Computed values

With DFT (PBEsol), we obtain for NbMoPt2 [Pmm2, no. 25] a cell volume per atom of 15.3 Å^3/atom.

With PET-OMat-S (machine-learned potential), we obtain for Cu2ZnSnS4 [I-4] (+2% biaxial strain in the (001) plane) a strain energy of 3.728 meV per atom and an avg. in-plane stress (+ = tension) of 1.439 GPa.

Calculations on Zr2Pt3S2Se8 [P-3m1] with r2SCAN+rVV10 yield a DOS within ~0.4 eV of EF of 0.137 states/eV per atom.

With MACE-MPA-0 (machine-learned potential), we obtain for Li2Mg4CoAu [R-3m, no. 166] (uniaxial strain ∥ [0001]: +2.4%) a cell volume per atom of 17.2 Å^3/atom.

With DFT (PBEsol), we obtain for NbSiC2 [P3m1, no. 156] a lattice constant a of 3.201 Å, a c lattice constant of 16.41 Å, a calculated density of 4.963 g/cm^3 and an average nearest-neighbor distance of 1.961 Å.

Calculations on Janus SnSSe with HSE06@PBE yield a theoretical lowest direct bandgap of 1.977 eV.

With DFT-LDA, we obtain for YTaFe4 [P-6m2, no. 187] (non-spin-polarized) a DOS within ~0.4 eV of EF of 1.604 states/eV per atom.

Calculations on Li2TaNbO6 [P4/m, no. 83] (at p = 6 GPa) with DFT (PBE) yield a theoretical lowest direct bandgap of 2.334 eV.

With DFT (PBEsol), we obtain for Ga3AlSb4 [Pmm2, no. 25] (uniaxial strain ∥ [010]: -0.75%) a cell volume per atom of 28.6 Å^3/atom.

With GFN1-xTB (tight binding), we obtain for hexagonal indium nitride a Voigt–Reuss–Hill shear modulus of 28.55 GPa, an aggregate Young's modulus Y (VRH) of 76.22 GPa, a second-order elastic constant C11 of 118.8 GPa, a second-order elastic constant C12 of 56.96 GPa, a second-order elastic constant C13 of 52.32 GPa and a second-order elastic constant C33 of 130.8 GPa. As measured, it has a C12 of 104 GPa (298 K). As measured, InN (P63mc) has a C11 of 225 GPa (film, grazing-incidence inelastic x-ray scattering), a C13 of 108 GPa (film, grazing-incidence inelastic x-ray scattering) and a C33 of 265 GPa (film, grazing-incidence inelastic x-ray scattering).

With DFT (PBEsol), we obtain for RePdAgIn [F-43m, no. 216] (at p = 4 GPa) a lattice constant a of 6.372 Å, a calculated density of 13.23 g/cm^3, an average nearest-neighbor distance of 2.759 Å and a ⟨dNN⟩ (Re site, 8-fold coordination) of 2.759 Å.

With DFT (r2SCAN), we obtain for Na2LiNi3O6 [P-1, no. 2] (-1.5% isotropic strain within the (010) plane) a DOS within ~0.4 eV of EF of 0.171 states/eV per atom, a spin polarisation in the vicinity of the Fermi level of 99.81 % and a largest on-site spin moment of 0.857 μB.

With PET-OMAD-S (machine-learned potential), we obtain for InAl2As2P [P3m1, no. 156] a formation energy from the elements of -0.36 eV atom⁻¹.

Calculations on LaSi2TaO8 [I-4m2, no. 119] with DFT (r2SCAN) (remark: doubtful) yield an effective mass of electrons of 2.41 m_0.

With MACE-MPA-0 (machine-learned potential), we obtain for CaSnTi2O6 [Amm2, no. 38] a formation energy from the elements of -2.90 eV atom⁻¹.

Calculations on W3TaS2Se6 [P3m1, no. 156] with rev-vdW-DF2 yield a DOS within ~0.4 eV of EF of 0.196 states/eV per atom.